Simulation summary

crystal	symmetry	expt.	functional	calculated energy gap [eV]
Sr5O2(AsO4)2	P21	-	hybrid DFT (HSE06)	4.3
Rb2Y3BO4N2	#166	-	r2SCAN0	5.0
TeO3	Cmcm	TeO3 (VF3-type rhombohedral (phase I, beta-TeO3), R-3c): band gap 3.25 eV (powder)	hybrid DFT (HSE06)	2.6
CsNaTeOF6	#36	-	hybrid DFT (HSE06)	4.7
Co2Ge	#139	Co2Ge (hexagonal, P63/mmc): band gap 0 eV (metallic, no gap)	DFT (r2SCAN)	0.0
MgTiVO4	#91	-	hybrid DFT (HSE06)	1.7
BaZn(PO4)F	#14	-	hybrid DFT (HSE06)	6.1
MnV2O3	Cmcm	-	hybrid DFT (HSE06)	2.8
HfOS	#129	-	HSEsol	1.8
PbS2	#205	-	hybrid DFT (HSE06)	1.4
Na2LiBiO4	P-1	-	r2SCAN+rVV10	1.8
BiB3S6	#205	-	r2SCAN+rVV10	1.7
CuBe2AlTe4	#121	-	HSE06+D3	2.3
SrCaBN2Cl	#62	-	hybrid DFT (HSE06)	4.3
BaCaCuGaO3S	#129	-	HSE06+D3	2.5
LiAl5Te4	#82	-	r2SCAN+rVV10	1.6
cuprite Cu2O	-	band gap 2.1 eV (298 K)	HSE06 with spin-orbit coupling	1.9
MgInAlP2Se	Pc	-	r2SCAN+rVV10	2.2
MgNiF6	#148	-	DD-RSH-CAM	7.6
3R-MoTe2	-	MoTe2 (P63/mmc): band gap 1.0 eV (single crystal, resistivity versus temperature)	r2SCAN+rVV10	0.9
ScAu2Al	#194	ScAu2Al (CsCl type): band gap 0 eV (a metal, no gap)	revTPSS	0.0
La3Sc2Al2BO12	#142	-	hybrid DFT (HSE06)	4.3
SnNbO4	#8	-	hybrid DFT (HSE06)	1.9
La23EuCu23ZnBi32	#1	-	hybrid DFT (HSE06)	0.6